First-principles data

Formula & Space group & Case & Theory & Remark & Result & experiment \\
\hline
tetragonal Y$_{2}$NiZn intermetallic & P4/mmm & - & DFT (PBEsol) & - & bulk modulus K 79 GPa & - \\
rhombohedral Zn$_{2}$Al$_{3}$ intermetallic & R$\bar{3}$m & - & r2SCAN meta-GGA & - & computed E$_{gap}$ 0.00 eV & - \\
tetragonal Zr$_{3}$HfCN$_{3}$ & P4mm & - & r2SCAN meta-GGA & - & enthalpy of formation -1.74 eV atom⁻¹ & - \\
monoclinic Ba$_{2}$CdGa$_{2}$O$_{6}$ (barium cadmium gallium oxide) & C2/m & - & DFT (PBEsol) & - & enthalpy of formation -1.97 eV atom⁻¹ & - \\
cubic Li$_{2}$PdAl intermetallic & F$\bar{4}$3m & on the lattice of Li2AgAl & DFT (PBEsol) & - & e-ph coupling constant 0.401; electron MFP at 300 K 10.10 nm & - \\
trigonal ZrN$_{2}$O$_{6}$F$_{2}$ & P$\bar{3}$m1 & - & r²SCAN+D3(BJ) & without LO-TO splitting & top zone-centre optical mode 1123 cm-1 & - \\
monoclinic LiScBr$_{4}$ (lithium scandium bromide) & P2/m & - & PET-OMAD-S+D3(BJ) (machine-learned potential) & - & G$_{VRH}$ 11.24 GPa; Hill-averaged Young's modulus 28.53 GPa; Poisson's ratio (Hill) 0.269 & - \\
hexagonal WCo$_{5}$ intermetallic & P$\bar{6}$2m & - & HISS & doubtful: the cell isn't fully relaxed & net magnetic moment μ 1.50 μB/atom & - \\
chalcopyrite ZnGeSb$_{2}$ & - & - & HISS & - & computed E$_{gap}$ 0.93 eV & - \\
rhombohedral MgGa intermetallic & R$\bar{3}$m & - & DFT-LDA & - & density of electronic states g(E) within roughly 0.2 eV on either side of the Fermi level 0.341 states/eV per atom; mean magnitude of the group velocity on the Fermi surface 12.16 10⁵ m/s & - \\
ScTi2TaO8 & I-4m2 & - & r2SCAN meta-GGA & - & enthalpy of formation -3.24 eV atom⁻¹ & - \\
trigonal Ga$_{2}$AlN$_{2}$As & P3m1 & - & PET-MAD-S 1.6 (machine-learned potential) & - & enthalpy of formation -0.55 eV atom⁻¹ & - \\
tetragonal MgSn$_{2}$S$_{3}$ (magnesium tin sulfide) & I4/mmm & - & DFT-LDA & doubtful: the gap is so narrow that the bands may be inverted & electron band mass 0.26 m_e & - \\
tetragonal HgZnTe$_{2}$ (mercury zinc telluride) & I$\bar{4}$2d & at 4.5 GPa & HSE06 hybrid DFT & without LO-TO splitting & top zone-centre optical mode 208 cm-1 & - \\
tetragonal zircon BiVO$_{4}$ & I4$_{1}$/amd & -0.8% uniaxial strain along [100] & PBE0 & without LO-TO splitting & top zone-centre optical mode 910 cm-1 & unstrained BiVO4 (I41/amd): highest zone-centre phonon 858 cm⁻¹ (Raman) \\
tetragonal La$_{4}$Pd$_{2}$Zn$_{2}$BC & I4/mmm & - & PBEsol+SOC & - & density of electronic states g(E) within roughly 0.2 eV on either side of the Fermi level 0.663 states/eV per atom & - \\
Cu4P & I4/m & - & MACE-MPA-0 (machine-learned potential) & without LO-TO splitting & top zone-centre optical mode 210 cm-1 & - \\
Tl2AgRhH6 & P-3m1 & - & r2SCAN meta-GGA & doubtful & hole effective mass m$_{h}$* harmonically averaged over directions 0.900 m_e & - \\
rhombohedral TiZrC (titanium zirconium carbide) & R$\bar{3}$m & - & r2SCAN meta-GGA & - & computed E$_{gap}$ 0.00 eV & - \\
Rb2ThBr2I4 & C2/m & on the lattice of Cs2ThBr2I4 & TASK & - & computed smallest direct gap 4.072 eV & - \\
orthorhombic ZrV$_{3}$CN$_{3}$ & Amm2 & - & DFT (PBEsol) & without LO-TO splitting & top zone-centre optical mode 742 cm-1 & - \\
tetragonal InAl$_{4}$N$_{5}$ (indium aluminum nitride) & I$\bar{4}$ & - & r2SCAN meta-GGA & - & electron band mass 0.28 m_e & - \\
orthorhombic Nb$_{2}$VB$_{4}$ (niobium vanadium boride) & Immm & - & PET-OMAD-S (machine-learned potential) & without LO-TO splitting & top zone-centre optical mode 904 cm-1 & - \\
TiNiCuAl & F-43m & +1% biaxial strain in the (001) plane & HSE12s & - & V/N 13.0 Å³/atom & - \\
orthorhombic Mg$_{3}$Ir$_{2}$Cu intermetallic & Cmmm & - & HSE06 hybrid DFT & - & computed E$_{gap}$ 0.00 eV & - \\
rhombohedral Na$_{2}$PbHgCl$_{6}$ (sodium lead mercury chloride) & R3 & - & r2SCAN meta-GGA & - & crystal density 4.105 g/cm^3; avg. NN distance r$_{NN}$ 2.715 Å; unit-cell parameter a 7.023 Å; lattice parameter c 18.93 Å; average distance d$_{avg}$ from Na to the 6 nearest atoms 2.813 Å & - \\
monoclinic PbHg$_{2}$S$_{3}$ (lead mercury sulfide) & Cc & on the lattice of CdHg2S3 & PBE0 & doubtful: a control may not isolate what it is meant to, or may not be quite as described & computed smallest direct gap 2.957 eV & - \\
triclinic AgCuCdSnSeS$_{3}$ & P1 & - & DFT (PBEsol) & - & bulk modulus K 65 GPa & - \\
rhombohedral BaBiO$_{3}$ & - & +1.12% shear strain between [1-100] and [0001] & HSE06 hybrid DFT & doubtful: the cells may differ in a second way, such as a distortion that only some of them made, so their differences needn't come from the stated change & computed E$_{gap}$ 0.92 eV & - \\
K2AuCuSe2 & C2/m & - & DFT-LDA & - & computed smallest direct gap 1.286 eV & - \\
orthorhombic Mg$_{3}$La$_{3}$Sc$_{3}$CdIn$_{2}$ & Imm2 & - & HSE06 hybrid DFT & - & computed E$_{gap}$ 0.00 eV & - \\
ZnO (zinc oxide) & - & -2% biaxial strain in the (10-10) plane & DFT (PBEsol) & - & ΔE vs. the undeformed cell 5.317 meV per atom; mean biaxial stress (tension positive) -3.562 GPa & - \\